Computed values

BaAg$_2$GeSSe$_3$ in No. 1, -2% uniaxial strain along [100] | PET-OMat-S (machine-learned potential) | volume: 27.0 Å³ per atom
Sr$_2$PbSnO$_6$ in No. 14, at 12 GPa | MACE-MPA-0 (machine-learned potential) | volume: 13.4 Å³ per atom
FrRbAg$_2$Te$_2$ in No. 164 | PBEsol | volume: 35.2 Å³ per atom
HfSe2 in Pbca | r2SCAN | volume: 22.7 Å³ per atom
HgZn$_2$S$_3$ in No. 44 | Stillinger-Weber (force field) | volume: 21.4 Å³ per atom
Si$_2$Ge$_3$C in No. 44, +1% biaxial strain in the (001) plane | r2SCAN | volume: 18.1 Å³ per atom
GeSi$_8$C in No. 160 | HSE12s | volume: 18.3 Å³ per atom
FeGe in No. 221 | optB86b-vdW | volume: 12.1 Å³ per atom; vs experimental value: FeGe (P213): volume = 12.89 Å³/atom (diffraction)
ThNBr in No. 129 | HSE06 (remark: doubtful: it relaxed to a cell whose proportions differ from the given one's by over 8%) | volume: 24.1 Å³ per atom
La$_6$MoO$_{12}$ in No. 148, at 2 GPa | PET-MAD-S 1.6 (machine-learned potential) | volume: 15.7 Å³ per atom
ZrSn$_3$S$_6$Te$_2$ in No. 156 | r2SCAN+D3(BJ)+SOC | volume: 25.0 Å³ per atom
ordered NbAs$_{0.5}$P$_{0.5}$ in No. 160 | PBEsol | volume: 16.6 Å³ per atom